DFT results

When the (001) surface of karrooite (MgTi2O5) (Cmcm) (15.2 Å film) is calculated with DFT (PBE), the IP is 6.11 eV.
We ran DFT-LDA on an isolated sheet of S3 Se1 Sn2 (P-3m1) (3-layer-thick film) and found that its IP is 6.57 eV.
When a (0 1 0) slab of Al1 In1 N5 Sc3 (Imm2) (film thickness 9.0 Å) is calculated with vdW-DF, the IP is 3.93 eV.
We ran DFT-LDA on the (110) surface of zinc-blende AlP (F-43m) (9.7 Å film) and found that its IP is 6.07 eV.
We ran DFT (PBEsol) on a (1 0 0) slab of O4 Ti1 Zr1 (Pmma) (film thickness 7.8 Å) and found that its IP is 6.71 eV.
When a (11-20) slab of In2 N1 P1 (P3m1) (film thickness 3.9 Å) is calculated with DFT-LDA, the IP is 5.59 eV.
When an isolated sheet of Ge1 S2 Sn1 is calculated with DFT-LDA, the IP is 4.98 eV.
We ran PBE0@PBE on a (1 1 0) slab of Hf1 O4 Si1 (F-43m) (film thickness 5.8 Å) and found that its IP is 7.06 eV.
We ran DFT (PBE) on a (1 0 0) slab of R-Nb$_{2}$O$_{5}$ (C2/m) (film thickness 6.5 Å) and found that its IP is 5.83 eV. In experiments on Nb2O5 (phase not stated), the ionisation energy is 7.79 eV.
When an isolated sheet of Ge1 Sb2 Te4 is calculated with r2SCAN meta-GGA (remark: doubtful), the IP is 5.23 eV.
We ran DFT (PBE) on a (0 1 0) slab of Al1 Ga3 N4 (Cm) (film thickness 6.3 Å) and found that its IP is 5.81 eV.
When an isolated sheet of Hf2 S3 Se5 Sn2 is calculated with SCAN, the IP is 6.34 eV.
We ran DFT (PBE) on the (10-10) surface of wurtzite ZnO (P63mc) (11.4 Å film) and found that its IP is 5.81 eV. In the lab, it shows an ionisation energy of 7.82 eV ((10-10) face).
We ran DFT-LDA on a sheet of WMoS2Te2 (Cm) (2 layers) and found that its IP is 5.20 eV.
We ran DFT (PBEsol) on a (0 0 1) slab of Mg2 O3 Zn1 (Immm) (film thickness 17.9 Å) and found that its IP is 4.37 eV.
We ran r2SCAN meta-GGA on a (110) surface slab of Mg2 Pb1 (ca. 10 Å thick, outermost lead exchanged for tin) and found that its IP is 3.72 eV.
When an isolated sheet of Ga2 S1 Se1 (P-3m1) (4-layer-thick film) is calculated with PBEsol+D3(BJ), the IP is 5.50 eV.
When an isolated sheet of Bi1 Sb1 Te3 is calculated with DFT (PBEsol), the IP is 5.13 eV.
When an isolated sheet of Ga1 In5 Se6 is calculated with DFT (PBEsol) (remark: doubtful), the IP is 5.92 eV.
When a (11-20) slab of Al3 As1 Bi1 Sb1 (P3m1) (film thickness 8.6 Å) is calculated with r2SCAN meta-GGA, the IP is 4.98 eV.
When a sheet of BiSbSeSTe is calculated with HSE06@PBE, the IP is 6.02 eV.
We ran DFT (PBEsol) on a (1 1 0) slab of zinc blende InP (film thickness 10.4 Å) and found that its IP is 5.18 eV. Experimentally, the (110) surface of InP (F-43m) has an ionisation energy of 5.69 eV ((110) face, photothreshold).
We ran BLYP on a (11-20) slab of Ge1 S1 (R3m) (film thickness 5.6 Å) and found that its IP is 4.38 eV. Experimentally, Ge1 S1 (orthorhombic (Ge1 S1-type, Pnma)) has an ionisation energy of 5.7 eV (photoemission).
We ran DFT-LDA on a (11-20) slab of Ga1 N2 Sc1 (R-3m) (film thickness 6.2 Å) and found that its IP is 4.41 eV.
We ran PBEsol+D3 on a sheet of Sn3S2Se4 (Cm) (1 layer) (remark: doubtful) and found that its IP is 5.98 eV.
When a (0 1 0) slab of Ge1 O4 Sn1 (P2$_{1}$2$_{1}$2) (film thickness 10.2 Å) is calculated with HSE06@PBE, the IP is 8.84 eV.
When a (11-20) slab of C2 Si1 Zr1 (P3m1) (film thickness 8.2 Å) is calculated with DFT (PBE) (remark: doubtful: the cells may differ in a second way, such as a distortion that only some of them made, so their differences needn't come from the stated change), the IP is 3.53 eV.
When a (11-20) slab of Ag1 Cr1 S2 (R3m) (film thickness 6.9 Å) is calculated with DFT (PBE), the IP is 4.84 eV.
We ran HSE06@PBE on a (10-10) surface slab of Te1 Zn1 (ca. 11 Å thick, outermost tellurium exchanged for sulfur) and found that its IP is 5.93 eV.
We ran DFT (PBEsol) on a (0 1 0) slab of Al1 As1 In2 Sb2 (Imm2) (film thickness 13.2 Å) and found that its IP is 4.54 eV.
When a (1 0 0) slab of In2 S2 Se1 (C2) (film thickness 4.9 Å) is calculated with DFT (PBE), the IP is 6.01 eV.
We ran PW91 on the (11-20) surface of GaAlNAs (R3m) (3.5 Å film) and found that its IP is 5.49 eV.